First-principles data

Compound	Symmetry	System	measured	Functional	Remark	Result
TaNbVN3	P-6	-	-	DFT (r2SCAN)	-	resistivity times mean free path, ρλ (along c) 35.71 10⁻¹⁶ Ω m²
C2HgN2S2	P21/c	on the lattice of C2HgN2Se2	-	G0W0+BSE	-	binding energy of the lowest direct exciton 1.596 eV; refractive index at 589 nm with excitons 1.864
Sr2AgSb	R-3m	-	-	TPSSh	doubtful: the step to a band edge, which was taken from another method's bands, may not hold here	computed band gap 0.4 eV
ordered Cd0.25Zn0.75Se	R3m	+2.4% biaxial strain in the (11-20) plane	Cd0.25Zn0.75Se (alloy, F-43m): band gap 2.46 eV (film, 15 K, photoluminescence)	evGW0@r2SCAN	-	computed band gap 1.8 eV
SrZnC2O6	R-3	-	-	r2SCAN+D3(BJ)	-	formation energy -2.0 eV per atom
Cs2CaI4	I4/mmm	-	-	r2SCAN+D3(BJ)	-	mean electronic relative permittivity 2.989; long-wavelength refractive index (mean over directions) 1.729; birefringence (extraordinary less ordinary index) -0.008
Hf3GeO8	C2/m	-	-	DFT (r2SCAN)	-	lowest optical phonon at the zone centre (negative if imaginary) 68.79 cm⁻¹; mean lattice thermal conductivity at 300 K 10.08 W/(m K); mean lattice thermal conductivity at 300 K with a single isotope of each element 10.13 W/(m K)
B2AsSb	R3m	+2.4% biaxial strain in the (0001) plane, other dimensions held	-	DFT (PBEsol)	-	energy relative to the unstrained cell 16.51 meV/atom; mean in-plane stress, positive in tension 6.665 GPa
FeSi2	P4/mmm	+2% uniaxial strain along [001], other dimensions held	-	PET-OMat-S (machine-learned potential)	-	lowest optical phonon at the zone centre (negative if imaginary) 207.9 cm⁻¹
WNi2	Immm	on the lattice of WPt2	-	rev-vdW-DF2	-	density of states within about 0.2 eV of the Fermi level 0.829 states/eV per atom; mean Fermi velocity 3.364 10⁵ m/s
Cd2SnSe2S2	Fmm2	-	-	DFT (LDA)	-	computed band gap 1.2 eV
ordered CuIn0.5Ga0.5Se2	I-42m	-	-	DFT (PBEsol)	-	lowest optical phonon at the zone centre (negative if imaginary) 54.59 cm⁻¹; mean lattice thermal conductivity at 300 K 7.549 W/(m K); lattice thermal conductivity along the c axis at 300 K 7.125 W/(m K); mean lattice thermal conductivity at 300 K with a single isotope of each element 7.625 W/(m K)
RbBrF2	R-3m	-	-	mBEEF	-	volume 27 Å³ per atom
Rh3PtAl4	Pmmm	-	-	hybrid DFT (HSE06)	-	density of states within about 0.2 eV of the Fermi level 0.177 states/eV per atom
Pt3P2	P-4m2	on the lattice of Rh3P2	-	hybrid DFT (HSE06)	-	computed band gap 0.0 eV
ScPt2Si2	I4/mmm	-	-	vdW-DF-C09	-	density of states within about 0.2 eV of the Fermi level 0.594 states/eV per atom